Compound, Symmetry, System, Method, Remark, Highest zone-center phonon [cm⁻¹], experiment
PtCl3I, C2/m, -1.2% biaxial strain in the (001) plane, rVV10, without LO-TO splitting, 301, -
Mg3ZnO4, Pmmm, +2.4% biaxial strain in the (001) plane, PBEsol, without LO-TO splitting, 552, -
Zr2InS, R3m, -, PET-MAD-S 1.6 (machine-learned potential), doubtful: it relaxed to a cell whose proportions differ from the given one's by over 8%; without LO-TO splitting, 353, -
magnesium metagermanate, P2_1/m, +2.4% biaxial strain in the (001) plane, r2SCAN+D3(BJ), without LO-TO splitting, 846, "unstrained MgGeO3 (R-3): highest zone-centre phonon 719 cm⁻¹ (powder, 293 K, Raman spectroscopy)"
Rb2SO2F4, I4/mmm, -, r2SCAN+D3(BJ), without LO-TO splitting, 1166, -
Ir6Zn3Al2Ga, Immm, +1.2% shear strain between [001] and [010], PBEsol, without LO-TO splitting, 335, -
BaHgSe2, Amm2, +2% uniaxial strain along [100], r²SCAN, without LO-TO splitting, 237, -
Ba2OsBiO6, R-3, -, r²SCAN, not the ground state; without LO-TO splitting, 733, -
VSn2Se4Te2, C2/m, -, rVV10, not the ground state; without LO-TO splitting, 197, -
wurtzite InN, P63mc, +3% shear strain between [1-100] and [0001], r²SCAN, without LO-TO splitting, 573, "InN (F-43m): highest zone-centre phonon 457 cm⁻¹ (film, Raman scattering)"
CuNbAl2, P4/mmm, -, r²SCAN, without LO-TO splitting, 379, -
zinc-blende BeSe, F-43m, +1% biaxial strain in the (001) plane, PBEsol, without LO-TO splitting, 501, "BeSe (F-43m): highest zone-centre phonon 501 cm⁻¹ (film, Raman scattering)"
Sr2SbBr, P4/mmm, -, SOGGA, without LO-TO splitting, 150, -
hexagonal Mn3Ge, P6_3/mmc, +2.4% biaxial strain in the (11-20) plane, r²SCAN, without LO-TO splitting, 263, -
LiLuOS, P4/nmm, on the lattice of LiLaOS, PBEsol, without LO-TO splitting, 482, -
CsRb2I3, P-3m1, -, PET-OMAD-S (machine-learned potential), without LO-TO splitting, 85, -
RbLiCdF6, P312, -, r²SCAN, without LO-TO splitting, 452, -
WMoS3Se, P3m1, "+3.6% uniaxial strain along [0001], other dimensions held", rev-vdW-DF2, without LO-TO splitting, 453, -
Rb3InP2, Ibam, on the lattice of K3InP2, r²SCAN, without LO-TO splitting, 286, -
PbCd2ZnSe4, Pm, -, PBEsol, without LO-TO splitting, 214, -
MgLuZn, P-62m, -, HSE06, without LO-TO splitting, 252, -
Au2InSn, Pm, -, MACE-MPA-0 (machine-learned potential), without LO-TO splitting, 119, -
Ru3Pd3Ge2Si, Amm2, -, MACE-MPA-0 (machine-learned potential), doubtful: it relaxed to a cell whose proportions differ from the given one's by over 8%; without LO-TO splitting, 371, -
SrZn2InSi, I4mm, -, PBEsol, without LO-TO splitting, 296, -